BaIr$_2$O$_5$ (P$\bar{1}$) was studied in r²SCAN (remark: the magnetic order is undecided), where its maximum magnetic moment on an individual atom equals 0.29 μ_B, its magnetization equals 0.00 T, its magnitude of the spin polarisation of the Fermi-level density of states equals 0.00 % and its energy by which FM order is favored over the best competing order equals -3 meV per magnetic atom.
Ba$_2$PtHfO$_6$ (P6$_3$/mmc) was studied in r²SCAN, where its formation energy from the elements equals -2.71 eV per atom.
Within r²SCAN, PtAu$_2$ZrO$_5$ (Pm) is found to have a formation energy from the elements of -1.39 eV per atom.
When FeBi3 (phase not stated) is measured, the band gap is 0 eV (a metal, no gap). FeBi$_3$ (Pnma) (double counting: fixed, bands: r2scan, kelvin: 600) was studied in r2SCAN+DMFT at 600 K with a fixed double counting, paramagnetic, where its E$_g$ (DMFT, paramagnetic) equals 0.0 eV, its maximum single-axis long-lived local moment of the paramagnetic phase from DMFT equals 1.24 μ_B and its max. local √⟨m_z²⟩ (DMFT) equals 2.09 μ_B.
Ba$_2$BiCoO$_5$ (Pnma) was studied in r2SCAN+U, where its D$_{calc}$ equals 6.54 g/cm³ and its signed distance to the hull of all other phases (positive above) equals 34 meV/atom.
Sc2Nb3Mn9Al (Imma) (double counting: fixed, bands: r2scan, kelvin: 600) was studied in r2SCAN+DMFT at 600 K with a fixed double counting, paramagnetic, where its E$_g$ (DMFT, paramagnetic) equals 0.0 eV, its DMFT mass renormalization equals 1.43, its maximum single-axis long-lived local moment of the paramagnetic phase from DMFT equals 0.47 μ_B and its max. local √⟨m_z²⟩ (DMFT) equals 2.02 μ_B.
Cs$_{45}$Ti$_3$O$_{28}$ (R3) was studied in r2SCAN+U (remark: the magnetic order is undecided), where its maximum magnetic moment on an individual atom equals 0.23 μ_B and its magnetization equals 0.00 T.
The (0001) surface of HfZn3 (P-3m1) was studied in r²SCAN, where its surface energy σ equals 1.57 J m-2.
Nd$_2$CuRuO$_6$ (P2$_1$/c) was studied in r²SCAN, where its mean atomic volume equals 12.2 Å3/atom.
In the lab, AlPO4 (P3221) shows an electronic permittivity of 2.35 (along c, optical value quoted from Weber's handbook). Within r²SCAN, AlPO$_4$ (P$\bar{4}$m2) is found to have an ion-clamped dielectric constant (r²SCAN) of 2.67.
Within r²SCAN, Sr$_2$NiGa$_5$Si (Cmcm) is found to have a D$_{calc}$ of 5.56 g/cm³, a signed distance to the hull of all other phases (positive above) of 106 meV/atom, an E$_{coh}$ of 3.45 eV per atom and a density of states at the Fermi energy of 0.37 per eV per atom.
In experiments on VO2 (C2/m), the band gap is 0.6 eV (give or take 0.1, in a phase that strain holds, at an unstated temperature, by infrared spectroscopy and ellipsometry, on a twinned crystal). B-phase VO$_2$ was studied in r2SCAN+U, where its calculated band gap equals 0.64 eV.
TaCO$_4$ (P4$_2$/mnm) was studied in r²SCAN, where its D$_{calc}$ equals 5.29 g/cm³, its signed distance to the hull of all other phases (positive above) equals 64 meV/atom and its E$_{coh}$ equals 6.74 eV per atom.
MgCoN (Pnma) was studied in GGA-PBEsol, where its formation energy from the elements equals -0.28 eV per atom.
Within r2SCAN+rVV10, Li$_5$MgSbTe$_2$ (10$\bar{1}$2) (P$\bar{3}$m1) is found to have a surface energy σ of 0.40 J m-2.
WMn$_2$B$_2$ (Cmmm) was studied in r²SCAN, where its formation energy from the elements equals -0.34 eV per atom.
Ga$_3$P$_4$ (Cmc2$_1$) was studied in r2SCAN+rVV10, where its mean atomic volume equals 19.7 Å3/atom.
Within r2SCAN+U, Ba$_3$Mn$_2$IrO$_9$ (R$\bar{3}$m) is found to have a mean atomic volume of 13.4 Å3/atom.
Y$_2$Fe$_3$RhGe$_4$ (001) (P$\bar{4}$m2) was studied in r²SCAN, where its surface energy σ equals 1.39 J m-2.
Within r²SCAN, ClF$_6$ (Im$\bar{3}$m) is found to have a mean atomic volume of 14.2 Å3/atom.
Within r2SCAN+rVV10, W$_7$Se$_{10}$S$_{12}$ (001) (P1) is found to have a surface energy σ of 0.12 J m-2.
Within r²SCAN, SrAg$_2$O$_2$ (I4$_1$/amd) is found to have a D$_{calc}$ of 6.68 g/cm³ and an E$_{coh}$ of 3.92 eV per atom.
Within r²SCAN, NbMoO2 (Pm) (remark: the magnetic order is undecided) is found to have a magnetic moment of 0.07 Bohr magnetons per atom.
Sc16RuGa6Al9 (I4/mmm) was studied in r²SCAN, where its formation energy from the elements equals -0.55 eV per atom.
FeScRuO$_5$ (Cmc2$_1$) was studied in r2SCAN+U, where its magnetic moment equals 0.00 Bohr magnetons per atom.
Within r2SCAN+U, MgZrO$_3$ (R3c) is found to have a mean atomic volume of 11.5 Å3/atom.
Be13Si3B6C2 (I-43m) was studied in r²SCAN, where its mean atomic volume equals 8.1 Å3/atom.
Within r2SCAN+rVV10, Mg2(CH2O2N)(BO3) (P21) is found to have a magnetic moment of 0.00 Bohr magnetons per atom.
Within r2SCAN+U, NiOs$_2$O$_6$ (P4$_2$/mnm) is found to have a D$_{calc}$ of 9.24 g/cm³ and a signed distance to the hull of all other phases (positive above) of -50 meV/atom.
Within r²SCAN, Ba2Ge2Bi (Pmn21) is found to have a magnetic moment of 0.00 Bohr magnetons per atom.
Within optB86b-vdW, SbBrCl3 (P1) is found to have a magnetic moment of 0.00 Bohr magnetons per atom.
BiCuNi$_2$O$_6$ (Cmmm) was studied in r2SCAN+U+rVV10, where its mean atomic volume equals 10.8 Å3/atom.